Computed values

HSE06 gives Ga3Al5PAs7 [R3m] a volume of 22.5 Å³/atom. PET-OMAD-S (machine-learned potential) gives ZrNbPd2Si4 [Pm, No. 6] a volume of 15.3 Å³/atom. SG4 gives RbTlCu4Cl4I2 [Pm, No. 6] a volume of 25.7 Å³/atom. r2SCAN predicts that ordered PbTe0.2Se0.8 [C2/m, No. 12] (at 3 GPa) has a volume of 28.9 Å³/atom. PBEsol gives Cs2CuBrCl6 [I4/mmm] a volume of 29.0 Å³/atom. PBEsol gives FeNi9Zn2 [P4/mmm, No. 123] a volume of 10.8 Å³/atom. SevenNet-l3i5 (machine-learned potential) gives Y2InC [P63/mmc, No. 194] a volume of 22.6 Å³/atom. PBEsol gives Zr4CrCN4 [I4mm, No. 107] a volume of 11.5 Å³/atom. PBEsol predicts that ZrIr8 [I4/mmm, No. 139] has a volume of 14.7 Å³/atom. rev-vdW-DF2 gives ordered W0.75Mo0.25S2 [Imm2, No. 44] a volume of 17.9 Å³/atom. PBEsol predicts that barium chromate(V) [R-3m, No. 166] (+0.75% biaxial strain in the (10-10) plane) has a volume of 15.3 Å³/atom. As measured, unstrained Ba3Cr2O8 (R-3m) has a volume of 15.74 Å³/atom (diffraction). r2SCAN gives rock-salt CaO [Fm-3m] (-1.2% uniaxial strain along [110]) a volume of 13.7 Å³/atom. As measured, unstrained CaO (Fm-3m) has a volume of 13.97 Å³/atom (293 K, diffraction). r2SCAN gives Ta3V3N10 [Amm2, No. 38] (+0.5% biaxial strain in the (001) plane) a volume of 11.9 Å³/atom. r2SCAN predicts that MoPtCo [Cmmm, No. 65] has a volume of 13.6 Å³/atom. PBEsol predicts that BaPb5O6 [C2/m, No. 12] has a volume of 18.3 Å³/atom. PET-OMat-S (machine-learned potential) predicts that Rh2Co [C2/m] has a volume of 13.2 Å³/atom.